Computed values

- Fr2WF7 (C2/c): r2SCAN+U saturation magnetisation μ_0M_s 0.059 T
- CsNa2CuO2 (I4/mmm): r2SCAN shifted to the HSE06 gap E_onset (direct absorption, α = 1/μm) 3.92 eV, calculated onset–gap separation (E_onset − E_gap) 0.39 eV, E_onset (direct absorption, α = 10/μm) 4.50 eV, absorption coefficient at 589 nm from direct transitions 0.00 per μm, ideal PCE at 0.5 μm absorber thickness (direct transitions only) 0.1 %
- Sr10MgRu4O20 (I4/m): r2SCAN + SOC anisotropy constant K 1.29 MJ/m³, magnetic anisotropy ΔE 0.96 meV per magnetic atom
- AsSe2 (P21): r2SCAN+rVV10 4s orbital population per As atom (occupied states) 1.8, centre of gravity of the occupied As 4s states with respect to the top of the valence band -10.24 eV, 4p orbital population per As atom (occupied states) 2.8, 4p orbital population per Se atom (occupied states) 4.2, centre of gravity of the occupied Se 4p states with respect to the top of the valence band -2.60 eV
- LiInW2O8 (C2/c): r²SCAN modulus of the indium nuclear quadrupole coupling e²Qq/h 67.0 MHz, highest pure quadrupole resonance frequency of indium 10.9 MHz, zz component of the W electric-field-gradient tensor in its principal axis system 19.4 ×10²¹ V/m², EFG asymmetry parameter η at the W site 0.65
- YMg14Al (Amm2): r²SCAN density of electronic states at εF 0.40 per eV per atom
- Sr3CaRh (C2221): r2SCAN+rVV10 formation energy per atom -0.15 eV per atom
- Ba2BiGaO6 (Fm-3m): r²SCAN B0 137 GPa
- LaNiSb (P-6m2): HSE06 calculated E_gap 0.00 eV
- Y6Ge3SeS2 (C2/m): r²SCAN first-neighbor distance r(Y–Ge) 2.84 Å, first-neighbor distance r(Y–S) 2.89 Å, first-neighbor distance r(Y–Se) 2.94 Å
- GeSi2As3 (C2/m): r2SCAN+rVV10 effective hole mass parallel to a 0.29 m0, b-axis hole effective mass 0.83 m0, hole effective mass perpendicular to the ab plane 6.3 m0
- W2MoTe2Se4 (P-6m2): r2SCAN+rVV10 me* (∥ ab) 0.34 m0, me* along c 6.6 m0
- Pt2Ge (P4/nmm): r²SCAN density of electronic states at εF 0.16 per eV per atom
- BaScAsH2 (Cmcm): r²SCAN zz component of the Ba electric-field-gradient tensor in its principal axis system -3.66 ×10²¹ V/m², EFG asymmetry parameter η at the Ba site 0.70, modulus of the barium nuclear quadrupole coupling e²Qq/h 20.9 MHz, highest pure quadrupole resonance frequency of barium 11.3 MHz, zz component of the Sc electric-field-gradient tensor in its principal axis system -1.27 ×10²¹ V/m², EFG asymmetry parameter η at the Sc site 0.05
- C9H9NO4 (P-1): r2SCAN+rVV10 energy above the convex hull 322 meV atom⁻¹, cohesive energy 4.91 eV per atom, theoretical density 1.55 g/cm3
- Rb2MnF5 (P4/mmm): r2SCAN+U shifted to the HSE06 gap E_onset (direct absorption, α = 1/μm) 6.53 eV, calculated onset–gap separation (E_onset − E_gap) 2.44 eV, E_onset (direct absorption, α = 10/μm) 6.85 eV, absorption coefficient at 589 nm from direct transitions 0.00 per μm, ideal PCE at 0.5 μm absorber thickness (direct transitions only) 0.0 %
- Ba3Fe2MoO9 (P-3m1): HSE06 calculated E_gap 3.27 eV
- Rb3CeNp2S6 (C2/m): r2SCAN+rVV10 net magnetic moment μ 0.75 μB per atom
- LiTlP2O7 (P21): r²SCAN splitting of the top two valence bands 0.00 eV
- Y6Ge3Se2S (C2/m): r²SCAN mean energy of the filled selenium 4p states measured from the Fermi level -4.10 eV, 3p orbital population per S atom (occupied states) 4.8, mean energy of the filled sulfur 3p states measured from the Fermi level -4.27 eV
- CaRhZnGa2 (I-4m2): r²SCAN spectral extent of optical hyperbolicity 0.00 eV, mean interband ε″ (800–2500 nm) 37
- CaV2O4 (R3m): r2SCAN+U volume 12.1 Å³ per atom; vs experiment: CaV2O4 (Pnma): volume = 10.54 Å³/atom (diffraction)
- NiRhCu (P3m1): r²SCAN volume 12.2 Å³ per atom
- AgAl(SeO3)2 (Pna21): r2SCAN shifted to the HSE06 gap E_onset (direct absorption, α = 1/μm) 5.10 eV, calculated onset–gap separation (E_onset − E_gap) 0.35 eV, E_onset (direct absorption, α = 10/μm) 5.36 eV, absorption coefficient at 589 nm from direct transitions 0.00 per μm, ideal PCE at 0.5 μm absorber thickness (direct transitions only) 0.0 %